First-principles data

According to PBE, W<sub>2</sub>TaN<sub>3</sub> [P-62c, #190] has an atomic volume of 10.5 A^3/atom.
According to PBE, a (1 1 0)-oriented surface of B2 FeCo [Pm-3m, #221] (5.9 Å thick film) has a work function Φ of 4.58 eV.
According to HSE06@PBE, a sheet of β-GaS (thickness 1 layer) has a calculated bandgap of 3.34 eV. In experiments on GaS (2H hexagonal, P63/mmc), the band gap is 2.7 eV (few layers, 5 layers, spectroscopic imaging ellipsometry).
At the PBE+D3 level, ordered In<sub>0.5</sub>Ga<sub>0.5</sub>As<sub>0.375</sub>P<sub>0.625</sub> [Amm2, #38] (remark: doubtful: it includes the strain energy of another functional's geometry) shows an enthalpy of mixing ΔH<sub>mix</sub> from the Amm2 end members InGaAs<sub>2</sub> and InGaP<sub>2</sub> of 3.474 meV per atom.